First-principles data

formula & space group & case & method & remark & highest zone-center phonon [cm⁻¹] & experiment \\
\hline
Li3Zn & I4/mmm & - & HSE06 & without LO-TO splitting & 385 & - \\
CdSnSiO5 & C2/c & at 4 GPa & r2SCAN & without LO-TO splitting & 977 & - \\
Fr2RbH3 & I4/mmm & - & PBEsol & without LO-TO splitting & 629 & - \\
YSi2TaSe8 & I-4m2 & - & MACE-MPA-0 (machine-learned potential) & without LO-TO splitting & 401 & - \\
BaSrSe2O8 & R-3 & - & HISS+SOC & without LO-TO splitting & 968 & - \\
ZrRh2 & Fd-3m & - & MACE-MPA-0 (machine-learned potential) & without LO-TO splitting & 305 & - \\
TaMo3 & Immm & - & EAM (force field) & without LO-TO splitting & 260 & - \\
SrZn2F6 & P-31m & -1% uniaxial strain along [1-100] & r2SCAN & without LO-TO splitting & 451 & - \\
Sc2TiSiC & P4/mmm & on the lattice of Sc2TiGaC & MACE-MPA-0 (machine-learned potential) & without LO-TO splitting & 445 & - \\
Au2HgSiS3Te & Cm & +0.75% biaxial strain in the (001) plane & PBEsol & without LO-TO splitting & 494 & - \\
ordered Ba0.5Sr1.5CoPdN & Fmmm & +1% biaxial strain in the (010) plane, other dimensions held & PET-MAD-S 1.6 (machine-learned potential) & without LO-TO splitting & 800 & - \\
K2TlVSe4 & I-42m & -1% uniaxial strain along [001] & PBEsol & without LO-TO splitting & 374 & - \\
BaPt2P4 & Immm & - & PET-OMat-S (machine-learned potential) & without LO-TO splitting & 442 & - \\
Na2AuBr & Fm-3m & - & PBEsol & without LO-TO splitting & 149 & - \\
Sr2ZnO2Cl2 & C2/m & - & MACE-MPA-0 (machine-learned potential) & without LO-TO splitting & 673 & - \\
InAl4Sb5 & I-4m2 & -2.4% biaxial strain in the (001) plane & PBEsol & without LO-TO splitting & 341 & - \\
Fe6InSi & P4/mmm & - & PET-OMat-S (machine-learned potential) & without LO-TO splitting & 324 & - \\
Si3P4 & P63/m & - & PBEsol & without LO-TO splitting & 533 & Si3P4 (P-43m): highest zone-centre phonon = 494 cm⁻¹ (nanostructure, infrared absorption) \\
ordered Ga0.25Al0.75As0.25Sb0.75 & Amm2 & at 2 GPa & PBEsol & without LO-TO splitting & 356 & - \\
delta-AuSn & P63/mmc & +0.5% uniaxial strain along [0001] & r2SCAN & without LO-TO splitting & 153 & - \\
InAl2N3 & I-4m2 & - & PET-OMat-S (machine-learned potential) & without LO-TO splitting & 702 & - \\
1T-PdSe2 & - & +2.25% shear strain between [0001] and [1-100] & HISS & without LO-TO splitting & 265 & unstrained PdSe2 (orthorhombic puckered pentagonal layered, Pbca): highest zone-centre phonon = 271.5 cm⁻¹ (300 K, Raman) \\
AlZrIn6 & P4/mmm & - & PBEsol & without LO-TO splitting & 167 & - \\
CaMgO2 & P3121 & - & SevenNet-0 (machine-learned potential) & without LO-TO splitting & 603 & - \\
Hf3C & Immm & - & MACE-MPA-0 (machine-learned potential) & without LO-TO splitting & 487 & - \\
K2CdCl2Br2 & I4/mmm & on the lattice of Rb2CdCl2Br2 & PBE0 & without LO-TO splitting & 221 & - \\
Ga2Al3N3P2 & R3m & - & r2SCAN & without LO-TO splitting & 734 & - \\
In2Ga2Se3Te & Cm & +2% biaxial strain in the (100) plane, other dimensions held & rVV10 & without LO-TO splitting & 251 & - \\
VFe2Cu & I-4m2 & - & MACE-MPA-0 (machine-learned potential) & without LO-TO splitting & 223 & - \\
Nb6V & C2/m & - & MACE-MPA-0 (machine-learned potential) & without LO-TO splitting & 204 & - \\
PtAl & Pm-3m & on the lattice of PtCu & r2SCAN & without LO-TO splitting & 274 & - \\
Si5C & P3m1 & on the lattice of Ge5C & PET-OMat-S (machine-learned potential) & without LO-TO splitting & 636 & - \\